Calculated properties

MgLa2GeO6 [P4/mmm] was studied in r2SCAN meta-GGA, where its crystal density equals 6.745 g/cc, its mean distance to the closest neighbouring atom equals 2.038 Å, its cell length a equals 3.880 Å, its cell length c equals 7.699 Å and its mean distance between the germanium site and the 6 closest atoms equals 1.895 Å.
hafnium zirconium titanium silicide (HfZrTi2Si4) [Pm] ([010] axis strained uniaxially by +3%) was studied in DFT (PBEsol), where its longest Si bond length in the first coordination shell equals 2.825 Å and its mean transverse normal strain equals -0.814 %.
As measured, Zr (P63/mmc) has a density of 6.51 g/cm³ and a = 3.231, c = 5.148 Å. Within DFT (PBE), α-Zr [P63/mmc] is found to have a crystal density of 6.473 g/cc, a cell length a of 3.228 Å and a cell length c of 5.186 Å.
In experiments on Pd2Si (P-62m), the volume is 13.94 Å³/atom (diffraction). palladium silicide (Pd2Si) [P63/mmc] was studied in r2SCAN meta-GGA, where its atomic volume equals 14 Å3/atom.
Measurements on MnSb (P63/mmc) find a saturation moment per atom of 1.75 μB (NiAs type, extrapolated to 0 K). NiAs-type MnSb [P63/mmc] was studied in DFT (PBE) (remark: not the ground state), where its magnetic moment per atom equals 0.0 Bohr magnetons per atom.
In5Ga3Se5S3 [Pm] ((001)-plane biaxial strain: +2%) was studied in PBE+D3, where its energy difference ΔE with respect to the unstrained lattice equals 5.536 meV per atom and its average in-plane stress (σ_xx + σ_yy)/2 (tensile > 0) equals 1.554 GPa.
Within HSE06@PBE, CuPt-ordered GaAlAs2 is found to have a calculated band gap E_g of 1.6 eV.
In experiments on unstrained CsPbBr3 (Pm-3m), the volume is 40.45 Å³/atom (diffraction). Within DFT (PBE), cubic CsPbBr3 [Pm-3m] ((001)-plane biaxial strain: -0.75%) is found to have an atomic volume of 43 Å3/atom.
Experiment gives TiNi (Pm-3m) a formation enthalpy of -62.19 kJ/mol (solution calorimetry in liquid Al). the Ti-Ni compound TiNi [P4/nmm] was studied in DFT (PBEsol), where its E_form equals -0.3 eV per atom.
Within GFN1-xTB (tight binding), indium gallium nitride (In3GaN4) [P3m1] (under biaxial strain of +1.5% in the (0001) plane, other dimensions fixed) is found to have an energy difference ΔE with respect to the unstrained lattice of 3.973 meV per atom and an average in-plane stress (σ_xx + σ_yy)/2 (tensile > 0) of 2.542 GPa.
Within SevenNet-l3i5 (machine-learned potential), hafnium titanium silicide (HfTi3Si8) [C222] (remark: without LO-TO splitting) is found to have a highest optical phonon frequency at Γ of 420 cm^-1.
Within DFT (PBEsol), rhombohedral Sb ((10-10)-plane biaxial strain: -2.25%) (remark: doubtful: the k-mesh, or the interpolation on it, may be too coarse) is found to have an electronic density of states near the Fermi level (within about 0.2 eV) of 0.110 states/eV per atom.